Computed values

PBE predicts that CoK2H7 (space group Imm2) has a formation energy per atom of -0.2 eV per atom.
r2SCAN gives Fe3ZnN (space group R-3m) (remark: the magnetic order is undecided) a net magnetic moment μ of 0.0 μB/atom. Experimentally, Fe3ZnN (Pm-3m) has a saturation moment per atom of 0.9576 μB (5 K, magnetometry).
LDA predicts that NaLiSi2 (space group C2/c) has a calculated Eg (direct) of 0.55 eV.
PBE gives AlNiHf (space group P-62m) (spin-paired calculation) a formation energy per atom of -0.6 eV per atom.